First-principles data

DFT-r2SCAN predicts that Ba₆Y₂Ga₄O₁₅ (P2/c) has an E_f of -2.9 eV per atom.
DFT-r2SCAN predicts that TiCuAuGa (F4̄3m) has an E_f of -0.3 eV per atom.
DFT-r2SCAN predicts that BaBiNbO6 (P-31c) has an E_f of -2.3 eV per atom.
As measured, BaO2 (I4/mmm) has a formation enthalpy of -634 kJ/mol (298 K). DFT-r2SCAN predicts that BaO₂ (Cmce) has an E_f of -2.0 eV per atom.
r²SCAN+rVV10 gives BaCaAu₂Sb₂ (P3̄m1) an E_f of -1.0 eV per atom.
DFT-r2SCAN predicts that Ca₄Ag₂Sn (R3̄m) has an E_f of -0.4 eV per atom.
r²SCAN+rVV10 gives BaAuAs (P6̄m2) an E_f of -1.1 eV per atom.
DFT-r2SCAN predicts that Na₅AmTaP₄ (Cc) has an E_f of -0.8 eV per atom.
DFT-r2SCAN gives AmTa₃O₉ (P2₁/m) an E_f of -3.2 eV per atom.
r²SCAN+rVV10 gives Ba₈Sb₃AsI₄ (R3̄m) an E_f of -1.7 eV per atom.
r²SCAN+U predicts that CuMgSi₂O₆ (C2/c) has an E_f of -2.6 eV per atom.
r²SCAN+rVV10 gives LaRuSb2 (P4/nmm) an E_f of -0.8 eV per atom.
r²SCAN+rVV10 gives Cs₂AgAsSe₄ (P1̄) an E_f of -0.7 eV per atom.
DFT-r2SCAN predicts that BaNi₄As₂ (Cmmm) has an E_f of -0.5 eV per atom.
DFT-r2SCAN predicts that Ti₄PdCu (Cmmm) has an E_f of -0.3 eV per atom.
r²SCAN+U predicts that MgNiMoO(PO₄)₂ (Pnma) has an E_f of -2.3 eV per atom.
DFT-r2SCAN gives Ba₄GdPt₃O₁₂ (C2/m) an E_f of -2.1 eV per atom.
DFT-r2SCAN predicts that CaZnAl₃ (I4̄m2) has an E_f of -0.3 eV per atom.
Experiment gives HfAl (Cmcm) a formation enthalpy of -79.79 kJ/mol (direct synthesis calorimetry). DFT-r2SCAN gives CrB-type HfAl (Cmcm) an E_f of -0.5 eV per atom.
DFT-r2SCAN gives anti-Ruddlesden–Popper Ca₄As₂O (I4/mmm) an E_f of -2.0 eV per atom.
DFT-r2SCAN gives La6NiAg2 (P21/c) an E_f of -0.1 eV per atom.
DFT-r2SCAN predicts that Mg₂WPt₉ (P4/mmm) has an E_f of -0.5 eV per atom.
DFT-r2SCAN gives CrGa3 (P42/mnm) an E_f of 0.0 eV per atom.
r²SCAN+rVV10 predicts that C₇H₇N₃O (P2₁/c) has an E_f of -0.1 eV per atom.